| compound | symmetry | case | method | remark | result | experimental value |
|---|---|---|---|---|---|---|
| InGa₂As₃(100) | I-4m2 | d_slab = 4.2 Å | DFT (r2SCAN) | - | ionisation energy 5.28 eV | - |
| rock-salt KCl | Fm-3m | (001) surface, 9.4 Å film | AM05 | - | ionisation energy 6.14 eV | KCl (Fm-3m): ionisation energy = 8.6 eV (slow-electron absorption) |
| Sn3Se4S2 | P-1 | sheet, 1 layer | PBE+D3(BJ) | - | cleaving energy 0.34 J m⁻² | - |
| VSnSe₄ | P2/m | 2D form, number of layers: 2 | PBE+D3(BJ) | - | cleaving energy 0.49 J m⁻² | - |
| TaMoS₂Te₂ | P3m1 | - | PBE+D3(BJ) | doubtful | density of states N(E) averaged over approximately EF ± 0.4 eV 0.453 states/eV per atom | - |
| Ta₅Nb | P2/m | - | PET-OMAD-S (machine-learned potential) | - | ΔHf 0.00 eV/atom | - |
| Sn₂GeCSi₈ | Cm | - | LAK | - | theoretical bandgap 0.00 eV | - |
| ordered Mg₀.₅Zn₀.₅O | P-4m2 | - | DFT (PBEsol) | - | bulk modulus 131 GPa | - |
| Ga₂O₃ | - | (100) slab, thickness of about 12 Å, with substitution of the outermost Ga by In | HSE06@PBE | - | electron affinity 3.90 eV | - |
| Ti₂CN | R-3m | C_{N}× defect, supercell size: 28 atoms | DFT (PBE) | - | density of states N(E) averaged over approximately EF ± 0.4 eV 0.303 states/eV per atom | - |
| In₁₆O₂₃N | P1 | - | DFT (PBE) | - | maximum site-projected spin moment 0.874 Bohr magnetons | - |
| M'-YTaO₄(010) | - | d_slab = 16.3 Å | PET-OMat-S (machine-learned potential) | - | surface energy per unit area 0.60 J m⁻² | - |